monoclinic AlLuLa$_{2}$O$_{6}$ in P2$_{1}$/c, #14, at the lattice parameters of La$_{2}$LuScO$_{6}$ by DFT-HSE06 → calculated electronic band gap 6.07 eV
orthorhombic WSnCu$_{6}$Se$_{4}$S$_{4}$ in Imm2, #44, (010) in-plane biaxial strain of +0.8% by DFT-r2SCAN → calculated electronic band gap 0.49 eV
hexagonal Ti$_{6}$SiSn$_{2}$ in P-62m, #189 by DFT-HSE06 → calculated electronic band gap 0.00 eV
TeSe2 in C2, -1.6% uniaxial strain along [010] by optPBE-vdW (remark: doubtful: it relaxed to a cell whose proportions differ from the given one's by over 8%) → calculated electronic band gap 0.50 eV
chalcopyrite magnesium silicon phosphide, under uniaxial strain of +3% in the [100] direction, other dimensions fixed by DFT-HSE06 → calculated electronic band gap 2.01 eV [experimental value: unstrained MgSiP2 (chalcopyrite, I-42d): band gap = 2.34 eV (UV-vis-NIR transmittance)]
orthorhombic TiLuNO$_{2}$ in I2$_{1}$2$_{1}$2$_{1}$, #24, at the lattice parameters of LaTiNO$_{2}$ by HISS → calculated electronic band gap 3.00 eV
tetragonal In$_{6}$Ir in P4/mmm, #123, (110) in-plane biaxial strain of -1.5% by HISS → calculated electronic band gap 0.00 eV
MgCd2CoO4 in R3m by PBEsol+DMFT (remark: not the ground state) → calculated electronic band gap 1.52 eV
rhombohedral La$_{2}$SbAs in R-3m, #166 by DFT-HSE06 → calculated electronic band gap 0.00 eV
trigonal AlIn$_{3}$N$_{3}$Sb in P3m1, #156, at the lattice parameters of In$_{3}$AlN$_{3}$As by DFT-HSE06 → calculated electronic band gap 0.00 eV
monoclinic CdCu$_{2}$GeSe$_{3}$Te in Cm, #8, +1% strain applied along the [010] axis by DFT-r2SCAN (remark: doubtful: the gap is so narrow that the bands may be crossed or inverted) → calculated electronic band gap 0.12 eV
LiLa2AuO2Se2 in P-4m2, +1.6% biaxial strain in the (001) plane by DFT-HSE06 → calculated electronic band gap 2.12 eV
rhombohedral AuLaO$_{2}$ in R-3m, #166 by DD-PBE0 → calculated electronic band gap 4.12 eV
monoclinic SnGeSe$_{4}$ in C2/m, #12, (100) in-plane biaxial strain of +0.75% by N12-SX → calculated electronic band gap 0.87 eV
triclinic CuNiRuNb in P-1, #2 by HSE12s → calculated electronic band gap 0.00 eV
CaNi4O8 in R-3m, +1% biaxial strain in the (0001) plane by optB86b-vdW+U → calculated electronic band gap 0.54 eV